Computed values

[r2SCAN] ZnPb4Se5 [R-3m, No. 166]: volume per atom = 27.1 Å³/atom
[LDA] Hf4Se7Te [P3m1, No. 156], (0001)-plane biaxial strain: -1.5%: D(E) averaged from about 0.4 eV below to about 0.4 eV above EF = 0.176 states/eV per atom
[PET-MAD-S 1.6 (machine-learned potential)] Hg4Mg2SeTe5 [Cm, No. 8] (remark: without LO-TO splitting): ω_max(Γ) = 265 cm^-1
[r2SCAN] Sr4CdS5 [I4/m, No. 87]: electron effective mass m* = 0.41 m₀
[HSE06] Cs2SH2Br4 [I4/mmm, No. 139]: ρ_calc = 3.385 g/cm^3, mean nearest-neighbour distance = 2.468 Å, lattice parameter a = 7.614 Å, unit-cell edge length c = 10.48 Å, average distance from the H site to its first coordination shell = 1.627 Å
[rVV10] C18H15BrF3NO [P1, No. 1] (remark: doubtful: the cell isn't fully relaxed): electron effective mass m* = 2.16 m₀
[MACE-MPA-0 (machine-learned potential)] TaZnGa2 [P4/mmm]: c44 = 60.48 GPa, VRH Poisson's ratio = 0.333, polycrystalline P-wave velocity = 4.666 km/s, polycrystalline transverse sound velocity = 2.333 km/s, Debye temperature (elastic) = 310.6 K
[LDA] C9H5F3MoO3 [P1] (remark: doubtful): electron effective mass m* = 8.49 m₀
[PBE+U] Ca3EuNi4Ge3 [Cmcm]: volume per atom = 20.0 Å³/atom
[rSCAN] NaBa2O6Cl [Fm-3m]: volume per atom = 12.9 Å³/atom
[GW (G₀W₀@r2SCAN)] BaCu2Se2 [Pnma, No. 62], (001)-plane biaxial strain: -1.5%: computed band gap = 1.13 eV [experiment: unstrained BaCu2Se2 (Pnma): band gap = 1.63 eV (diffuse reflectance)]
[HSE06] Ag2CaGe [Fm-3m]: minimum optical phonon frequency ω_min at the Γ point (imaginary modes negative) = 80.94 cm^-1